Compound	Space group	Case	measured	Method	Remark	Result
α-sodium metaaluminate	R-3m	+2.4% equibiaxial strain in (0001)	-	PBE	-	CBM effective mass 0.37 m_0
CGeSi4	P3m1	-	-	rSCAN	doubtful	electronic DOS in a window of about ±0.2 eV centered on the Fermi energy 0.062 states/eV per atom
β-mercuric sulfide	F-43m	-	formation enthalpy = -54 kJ/mol, or -0.28 eV/atom (black, cubic, 298 K)	PBE+D3(BJ)	-	formation energy from the elements -0.2 eV/atom
calcium chromite spinel	-	magnetic moments reversed on every other (001) plane	-	LDA+U	doubtful: it includes the strain energy of another functional's geometry	energy difference ΔE relative to the ferromagnetically initialised solution 38.75 meV per Cr atom
NaCuVO4	P4322	-	-	PBE+U	-	largest atomic spin magnetic moment 0.560 μ_B
HfTiO4 (hafnium titanate)	Pmmm	-0.75% [010] uniaxial strain	-	PET-OMat-S (machine-learned potential)	-	energy difference ΔE with respect to the unstrained lattice 0.805 meV per atom; uniaxial stress σ (positive in tension) -2.925 GPa
WSe2 (tungsten diselenide)	-	nanosheet, -1% in-plane biaxial strain	-	PBEsol	-	ionization potential (IP) 5.1 eV
Co3Ni5Si8	Pm	+1% [001] uniaxial strain	-	GFN1-xTB (tight binding)	-	volume 13 Å³/atom
LaRhSi3	I4mm	-	-	SevenNet-0 (machine-learned potential)	-	volume 18 Å³/atom
titania(B)	-	-3% equibiaxial strain in (001)	-	PBEsol	-	longest Ti bond length in the first coordination shell 2.148 Å; lattice strain perpendicular to the (001) planes 2.938 %
BrCl4Li5	Immm	at a pressure of 7.5 GPa	-	PBE0@PBE	-	computed bandgap energy 8.0 eV
Ag3Cu3Sn2	Pmm2	+2.25% shear, axes [010] and [100]	-	LDA	-	computed bandgap energy 0.0 eV
rocksalt cadmium telluride	-	-	CdTe (F-43m): density = 5.85 g/cm³ (polycrystal, hot-pressed)	PBEsol	-	mass density 7.435 g/cm3; mean nearest-neighbor separation 2.993 Å; cell length a 5.985 Å; average distance from the Cd site to its 6 nearest neighbors 2.993 Å
simple cubic Bi	Pm-3m	at 0.5 GPa	Bi (R-3m) at ambient pressure: volume = 35.39 Å³/atom (diffraction)	PET-MAD-S 1.6 (machine-learned potential)	-	volume 34 Å³/atom
HfRuTiN3	P3m1	on the lattice of HfZrTiN3	-	PBE	-	mean nearest-neighbor separation 2.131 Å; average distance from the Ru site to its 6 nearest neighbors 2.270 Å
Mo2TaTi	Fm-3m	-	-	PBE	-	lowest optical-branch frequency at the BZ center (negative for an imaginary mode) 181.2 cm⁻¹
half-Heusler PdSbSc	-	-	-	PBEsol	doubtful: the gap is so narrow that the bands may be inverted	CBM effective mass 0.81 m_0
As8Ge3Sn3	R-3m	-	-	LDA	-	electronic DOS in a window of about ±0.4 eV centered on the Fermi energy 0.606 states/eV per atom
HgSeTe2Zn2	P3m1	-	-	PBEsol	-	mass density 6.522 g/cm3; mean nearest-neighbor separation 2.602 Å; cell length a 4.293 Å; unit-cell parameter c 10.62 Å; average distance from the Zn site to its 4 nearest neighbors 2.603 Å
NiAs-type zirconium monotelluride	-	-	-	LDA	-	lowest optical-branch frequency at the BZ center (negative for an imaginary mode) 131.3 cm⁻¹
TaNbRu2	P4/mmm	-2.4% biaxial strain in the (001) plane	-	PET-OMat-S (machine-learned potential)	without LO-TO splitting	ω_max(Γ) 194 cm⁻¹
C3GePb4	Amm2	-	-	PET-MAD-S 1.6 (machine-learned potential)	-	lowest optical-branch frequency at the BZ center (negative for an imaginary mode) 35.73 cm⁻¹
γ-titanium aluminide	-	-	-	MS2	-	electronic DOS in a window of about ±0.2 eV centered on the Fermi energy 0.811 states/eV per atom; average v_F 3.981 10⁵ m/s
rock-salt CsCl	Fm-3m	-	volume = 43.24 Å³/atom (diffraction)	PBE	-	volume 44 Å³/atom
HfZrTi2O8	Pm	+1% biaxial strain in the (001) plane	-	PBE	-	longest O bond length in the first coordination shell 2.167 Å; lattice strain perpendicular to the (001) planes -1.171 %
Nb5MoC3As3	P3m1	-	-	PET-MAD-S 1.6 (machine-learned potential)	-	volume 14 Å³/atom
Ge3Pb	P3m1	-	-	PBEsol+SOC	doubtful: it includes the strain energy of another functional's geometry	formation energy from the elements 0.2 eV/atom
MgHfO3 (magnesium hafnate)	P4mm	-	-	PBEsol+U	-	CBM effective mass 0.38 m_0
AlInS3	Cm	-2% [010] uniaxial strain	-	PBE+D3(BJ)	without LO-TO splitting	ω_max(Γ) 412 cm⁻¹
CsF9NiZn3	P-6c2	-	-	PBE+U	-	volume 19 Å³/atom
Ge2O8SiSn	P3	at a pressure of 5 GPa	-	HSE06@PBE	-	computed bandgap energy 4.9 eV
LiNaO6Ta2	R32	-	-	PBEsol	-	mass density 7.171 g/cm3; mean nearest-neighbor separation 2.021 Å; cell length a 5.358 Å; unit-cell parameter c 13.63 Å; average distance from the Na site to its 12 nearest neighbors 2.743 Å